{"formula": "B2 RuAl", "xc": "DFT-PBE", "remark": "without LO-TO splitting", "highest zone-center phonon [cm-1]": 305}
{"formula": "Ga2PSb", "sg": "P-4m2", "case": "+1% biaxial strain in the (001) plane", "xc": "PET-MAD-S 1.6 (machine-learned potential)", "remark": "without LO-TO splitting", "highest zone-center phonon [cm-1]": 319}
{"formula": "Pt2Si3", "sg": "No. 194", "case": "+0.8% biaxial strain in the (0001) plane", "xc": "DFT-PBE", "remark": "without LO-TO splitting", "highest zone-center phonon [cm-1]": 323}
{"formula": "AcI3", "sg": "P63/m", "xc": "DFT-PBEsol", "remark": "without LO-TO splitting", "highest zone-center phonon [cm-1]": 111}
{"formula": "hcp Mg", "sg": "P63/mmc", "case": "-3.6% biaxial strain in the (11-20) plane", "xc": "MACE-MPA-0 (machine-learned potential)", "remark": "without LO-TO splitting", "highest zone-center phonon [cm-1]": 251, "experimental value": "unstrained Mg (hcp, P63/mmc): highest zone-centre phonon 7.23 THz (290 K, Γ3+ mode, from force-constant fit to measured phonon data)"}
{"formula": "Ga4TeSeS2", "sg": "No. 156", "case": "-1% uniaxial strain along [1-100]", "xc": "PET-OMAD-S+D3(BJ) (machine-learned potential)", "remark": "without LO-TO splitting", "highest zone-center phonon [cm-1]": 337}
{"formula": "SnPb3Ge4", "sg": "Pmm2", "xc": "MACE-MPA-0 (machine-learned potential)", "remark": "without LO-TO splitting", "highest zone-center phonon [cm-1]": 169}
{"formula": "Ga3AlAs4", "sg": "No. 8", "case": "-1% biaxial strain in the (001) plane", "xc": "GFN1-xTB (tight binding)", "remark": "without LO-TO splitting", "highest zone-center phonon [cm-1]": 333}
{"formula": "Na3ClI2", "sg": "No. 164", "xc": "DFT (LDA)", "remark": "without LO-TO splitting", "highest zone-center phonon [cm-1]": 212}
{"formula": "SrFeCO2", "sg": "No. 123", "xc": "CHGNet 0.3.0 (machine-learned potential)", "remark": "without LO-TO splitting", "highest zone-center phonon [cm-1]": 457}
{"formula": "InGaAl2Sb4", "sg": "No. 156", "case": "-3% biaxial strain in the (0001) plane, other dimensions held", "xc": "DFT-PBEsol", "remark": "without LO-TO splitting", "highest zone-center phonon [cm-1]": 335}
{"formula": "TiRuCN", "sg": "No. 160", "xc": "PET-MAD-S 1.6 (machine-learned potential)", "remark": "without LO-TO splitting", "highest zone-center phonon [cm-1]": 632}
{"formula": "tetragonal YOCl", "sg": "P4/nmm", "xc": "MACE-MPA-0 (machine-learned potential)", "remark": "without LO-TO splitting", "highest zone-center phonon [cm-1]": 485}
{"formula": "orthorhombic KNbO3", "case": "+3% shear strain between [001] and [010]", "xc": "DFT-PBE", "remark": "without LO-TO splitting", "highest zone-center phonon [cm-1]": 620, "experimental value": "unstrained KNbO3 (orthorhombic perovskite, Amm2): highest zone-centre phonon 601 cm⁻¹ (ceramic, Raman)"}
{"formula": "MnCoCl2Br2", "sg": "No. 12", "xc": "rVV10", "remark": "not the ground state; without LO-TO splitting", "highest zone-center phonon [cm-1]": 224}
{"formula": "YCd3", "sg": "No. 225", "xc": "rev-vdW-DF2", "remark": "without LO-TO splitting", "highest zone-center phonon [cm-1]": 152}